tetragonal Al4Sc5La [P4/mmm] was studied in PBEsol, where its elastic stiffness c33 equals 80.42 GPa, its elastic stiffness c44 equals 68.73 GPa, its Poisson's ratio (Voigt–Reuss–Hill average) equals 0.239, its isotropic aggregate V_P equals 5.597 km/s, its polycrystalline transverse sound velocity equals 3.277 km/s and its elastic-constant Debye temperature T_D equals 394.0 K.
rhombohedral ZnBa2Ge [R3m] was studied in HSE06, where its theoretical VBM–CBM gap equals 0.00 eV.
wurtzite-derived Mg2PN3 ((100) biaxial strain, ε = +1%) was studied in r2SCAN, where its theoretical VBM–CBM gap equals 4.19 eV. Experimentally, unstrained Mg2PN3 (Cmc21) has a band gap of 5.0 eV (powder, diffuse reflectance).
Within PBEsol+SOC, Mn2FeZn [P4/mmm] is found to have a magnetization M of 1.53 μ_B/atom.
Within PET-MAD-S 1.6 (machine-learned potential), SrLiZn2Ga [Imm2] is found to have a formation energy per atom of -0.26 eV atom⁻¹.
Within vdW-DF-cx, tetragonal Rh2CuTi3 [P4/mmm] (remark: doubtful: it includes the strain energy of another functional's geometry) is found to have a formation energy per atom of -0.54 eV atom⁻¹.
Within HSE06, rhombohedral PtNiH6 [R-3] (remark: without LO-TO splitting) is found to have a highest Γ-point phonon frequency of 2123 1/cm.
Within MACE-MPA-0 (machine-learned potential), BaLaZn3In [P3m1] is found to have a shear modulus (VRH average) of 21.25 GPa, a VRH Young's modulus of 53.28 GPa, a highest zone-center phonon frequency of the computed cell of 149.7 1/cm, a Poisson's ratio (Voigt–Reuss–Hill average) of 0.254, an isotropic aggregate V_P of 3.306 km/s and a polycrystalline transverse sound velocity of 1.899 km/s.
hexagonal Ag3Ti [P6_3/mmc] ((0001) biaxial strain, ε = +2%) was studied in PBEsol+DMFT, where its max. long-lived d moment (PM state) equals 0.887 μ_B, its largest instantaneous d-electron local moment equals 1.866 μ_B and its quasiparticle mass enhancement 1/Z equals 1.683.
tetragonal GaCu2BS4 [I-4] was studied in evGW@r²SCAN, where its theoretical VBM–CBM gap equals 2.87 eV.
cubic ZnPtNbLi [F-43m] was studied in LDA, where its elastic stiffness c44 equals 136.7 GPa, its Poisson's ratio (Voigt–Reuss–Hill average) equals 0.308, its isotropic aggregate V_P equals 5.261 km/s, its polycrystalline transverse sound velocity equals 2.772 km/s and its elastic-constant Debye temperature T_D equals 383.8 K.
Within PET-OMat-S (machine-learned potential), tetragonal W2Ca3N6 [I4/mmm] is found to have a formation energy per atom of -0.98 eV atom⁻¹.